compound, symmetry, case, functional, theoretical energy gap [eV], expt.
Co4Mn3, I4mm, -, PBEsol, 0.00, -
CdPbRb4SnZn, Cm, -, r²SCANh, 0.81, -
Al3Cu4, C2/m, -, HSE06, 0.00, "Al3Cu4 (monoclinic): band gap = 0 eV (metallic, no gap)"
GaHf2Mn3, R-3m, at 5 GPa, r2SCAN, 0.00, -
AlNb3TiW3, R3, -, r²SCAN+D3(BJ), 0.00, -
InIrRh6, P4/mmm, "+3% uniaxial strain along [001], other dimensions held", PBEsol+DMFT, 0.00, -
CdCo2GaIr2Ti2, P-4m2, on the lattice of Ti2Ir2Co2ZnGa, PBEsol, 0.00, -
MoTa8, I4/mmm, -, HSE06, 0.00, -
C2MoTa, P-6m2, +6.75% shear strain between [0001] and [11-20], HSE06, 0.00, -
Sr4Zn, I4/mmm, +1.2% biaxial strain in the (100) plane, HSE06, 0.00, -
BrF6Na, R-3m, -, HSE06, 4.89, -
CuMoO4, C2/c, -, HSE06, 2.62, -
Al3CoNi2Ru2, R3m, +2% uniaxial strain along [1-100], PBEsol+DMFT, 0.00, -
Mg4Mo3N8W, Imm2, "-3% biaxial strain in the (001) plane, other dimensions held", GW (G0W0@r²SCAN), 1.28, -
Ba2In5Al3, P-4m2, -, LDA, 0.00, -
Ruddlesden-Popper O4SnSr2, I4/mmm, at 3 GPa, vdW-DF-cx, 2.66, "O4SnSr2 (Cmce) at ambient pressure: optical gap = 4.6 eV (roughly, at an unstated temperature, by optical absorption)"
F6GaLu, R-3, -, DD-r²SCANH, 12.50, -
Sn5C2Ge3, R3m, -, GAM, 0.00, -
BaGa2InMg, F222, -, vdW-DF2, 0.00, -
CdHg3Te7Zn3, R3m, -, HSE06, 0.76, -
S3Sb, Cmcm, -, HSE06+D3(BJ), 0.00, -
Li5RhO4, C2/m, -, LDA, 0.00, -
RbKOsO2F4, Cm, at 4 GPa, HSE06, 3.20, -
AgNa4Cl5, Immm, on the lattice of KNa4Cl5, HSE06, 4.20, -